DFT results

Task: estimate the r²SCAN+rVV10 result for Pa2Se4I [Ima2].
Answer: volume 29 Å³/atom

Task: estimate the r²SCAN result for FeRh7 [Fm-3m].
Answer: volume 14 Å³/atom

Q: What does r²SCAN give for K2HoWO4(PO4) [Ibca]?
A: The volume is 16 Å³/atom.
Measurements on it find a volume of 15.83 Å³/atom (293 K, diffraction).

Task: estimate the r²SCAN result for MnRh5 [Amm2].
Answer: volume 14 Å³/atom

Q: What does r²SCAN give for MgZrNiZn [F-43m]?
A: The volume is 16 Å³/atom.

Task: estimate the r²SCAN result for Tb2Co3Si5 [Ibam].
Answer: volume 15 Å³/atom
When Tb2Co3Si5 (C2/c) is measured, the volume is 14.81 Å³/atom (diffraction).

Q: What does r²SCAN+U give for NaFe2Mo3O12 [P-1]?
A: The volume is 15 Å³/atom.
In experiments on NaFe2Mo3O12 (P-1), the volume is 14.37 Å³/atom (293 K, diffraction).

Task: estimate the r²SCAN result for ZnGa4 [P-421c].
Answer: volume 18 Å³/atom

Q: What does r²SCAN give for BaSrIn4 [P-6m2]?
A: The volume is 32 Å³/atom.

Q: What does r²SCAN+rVV10 give for La5BiAs4 [R-3m]?
A: The volume is 31 Å³/atom.

Task: estimate the r²SCAN result for La3MnN5 [I4/mcm].
Answer: volume 15 Å³/atom

Task: estimate the r²SCAN result for ReAlSi [P4/nmm].
Answer: volume 14 Å³/atom

Task: estimate the r²SCAN+rVV10 result for RbTl2Cu2Br7 [R32].
Answer: volume 35 Å³/atom

Task: estimate the r²SCAN+rVV10 result for copper germanium telluride (Cu2GeTe3) [Cc].
Answer: volume 26 Å³/atom

Q: What does r²SCAN give for Pd2AuZn [P4/mmm]?
A: The volume is 15 Å³/atom.

Task: estimate the r²SCAN+rVV10 result for C40H24F4N2O8Rh2 [P-1].
Answer: volume 12 Å³/atom

Task: estimate the r²SCAN result for TiTaNbRh [F-43m].
Answer: volume 16 Å³/atom

Task: estimate the r²SCAN result for LiEuBS3 [Pnma].
Answer: volume 19 Å³/atom

Q: What does r²SCAN+rVV10 give for C16H14Ag4I5N [Pc]?
A: The volume is 15 Å³/atom.

Task: estimate the r²SCAN result for La4CoSnSb [Cmcm].
Answer: volume 32 Å³/atom

Q: What does r²SCAN give for silver phosphate (Ag3PO4) [I-42m]?
A: The volume is 14 Å³/atom.
In the lab, Ag3PO4 (P-43n) shows a volume of 13.68 Å³/atom (diffraction).

Q: What does r²SCAN give for CuMg2IrO6 [P21/c]?
A: The volume is 10 Å³/atom.

Q: What does r²SCAN give for CuZn7 [P-6m2]?
A: The volume is 14 Å³/atom.

Q: What does r²SCAN give for Zr2RhIr3Si4 [P-4m2]?
A: The volume is 16 Å³/atom.

Q: What does r²SCAN give for CaCuGe [P-6m2]?
A: The volume is 20 Å³/atom.
As measured, CaCuGe (Pna21) has a volume of 19.46 Å³/atom (diffraction).

Q: What does r²SCAN+rVV10 give for RbLiPbBr4 [P21/m]?
A: The volume is 31 Å³/atom.

Task: estimate the r²SCAN result for CaIr3Ge2 [P6/mmm].
Answer: volume 17 Å³/atom

Q: What does r²SCAN+rVV10 give for Li3NpBr8 [C2/m]?
A: The volume is 28 Å³/atom.

Task: estimate the r²SCAN result for Cu2RhGa [F-43m].
Answer: volume 13 Å³/atom

Task: estimate the r²SCAN result for SrOsO3 [Pnma].
Answer: volume 12 Å³/atom

Task: estimate the r²SCAN result for MgIr4Sn6 [I-42m].
Answer: volume 21 Å³/atom

Task: estimate the r²SCAN result for Li3Ce3TiS8 [R-3m].
Answer: volume 23 Å³/atom